Formula  Space group  System  Method  Remark  Electron effective mass m* [m_e]  lab value
C8H6I4  P-1  at 3 GPa  HSE06+D3(BJ)  doubtful  2.87  -
R-Nb2O5  -  -1.2% uniaxial strain along [001]  vdW-DF3-opt1  -  0.54  Nb2O5 (α): electron mass 4 m_e (oxygen-deficient, n-type, Seebeck effect)
Zn2Si2SbPAs2  C2, no. 5  -  EV93  -  0.20  -
ScSbSe3  Cc  -  DFT (LDA)  -  0.36  -
AuCl3  P21/c  +2% biaxial strain in the (001) plane  DFT (LDA)  -  1.83  -
SrTiO3  I4/m, no. 87  +2% biaxial strain in the (001) plane, other dimensions held  DFT-PBEsol  doubtful  2.03  SrTiO3 (phase not stated): electron mass 5 m_e (1.4e+20 carriers per cm³, 0.3 to 4 K, density-of-states, all ellipsoids, n-type, electronic heat capacity)
Li2YScTe4  P2/m  -  DFT (LDA)  doubtful  0.40  -
InGeTe3  R-3, no. 148  -  r2SCAN+D3(BJ)  -  0.11  -
Au2ZnSiS4  Pc, no. 7  -  N12  -  0.53  -
LuI3  P63/m  -  r2SCAN+D3(BJ)  doubtful: the differences between the cells may be largely numerical noise or rounding  0.78  -
COSe  R3m, no. 160  +3% biaxial strain in the (10-10) plane  TASK  doubtful  3.37  -
LaYbSe2S  Cmc21  +2.25% uniaxial strain along [010]  DFT (r2SCAN)  -  0.56  -
CTe2  Pbcn  -1.2% biaxial strain in the (001) plane  r2SCAN+D3(BJ)  doubtful  0.65  -
RbAuF6  R-3  -  DFT-PBEsol  doubtful  4.60  -
InGaN2  Pmc2_1, no. 26  -  TPSS  -  0.05  -
Li2GeTe3  Cm, no. 8  Cm order  AK13  -  0.27  -
BaTaNO2  P4/mmm, no. 123  -  DFT (r2SCAN)  -  0.40  -
Ba2SiO4  P2_1/m, no. 11  -  DFT (LDA)  -  0.45  -
ZnWO4  I4_1/a, no. 88  -  DFT (r2SCAN)  -  0.93  -
Cd3Zn2Te4Se  Cm, no. 8  at 1.5 GPa  hybrid DFT (HSE06)  -  0.11  -
Cs2BaPb2Te4  C2/m, no. 12  +1.2% shear strain between [001] and [010]  hybrid DFT (HSE06)  -  0.30  -
Bi2S3  P31c, no. 159  -0.8% biaxial strain in the (0001) plane  DFT-PBEsol  -  0.21  Bi2S3 (Pnma): electron mass 0.76 m_e (polycrystal, 3.4e+19 carriers per cm³, 295 K)
PbScAuSe3  P2_1/m, no. 11  -  DFT-PBEsol  doubtful: the gap is so narrow that the bands may be inverted  0.20  -
HfZrMo4O16  C2/m, no. 12  +3% uniaxial strain along [100]  DFT-PBEsol  doubtful  0.93  -
InAl3P3Sb  Pmm2  +1% uniaxial strain along [001]  DFT (r2SCAN)  -  0.30  -
C9H6AuClN3PS3  P-1  at 2 GPa  r2SCAN+D4  -  4.19  -
Al4CO4  Cmc21  +2% biaxial strain in the (001) plane  DFT (r2SCAN)  -  0.38  -
calcite-type InBO3  R-3c  +2% uniaxial strain along [1-100], other dimensions held  DFT-PBEsol  -  0.43  -
Al2Ga2SnO8  C2/m, no. 12  -  DFT (r2SCAN)  -  0.34  -
Fr4NaAg3S4  C2/m, no. 12  -  DFT-PBEsol  -  0.63  -
alpha-WCl6  -  at 4.5 GPa  r2SCAN+D3(BJ)  doubtful  1.03  -
KAg3CdC6N6  P312, no. 149  +1.5% biaxial strain in the (0001) plane, other dimensions held  MS1  -  0.64  -